DD-r2SCANH predicts that X2-scandium monosilicate (biaxially strained by -0.75% in the (001) plane) has a computed band gap E_g of 7.66 eV.
MS-B86bl predicts that BaIn2O4 in P2_1/m (biaxially strained by +1.6% in the (100) plane) has a computed band gap E_g of 2.48 eV. As measured, unstrained BaIn2O4 (monoclinic, P21/c) has a band gap of 2.8 eV (powder, diffuse reflectance).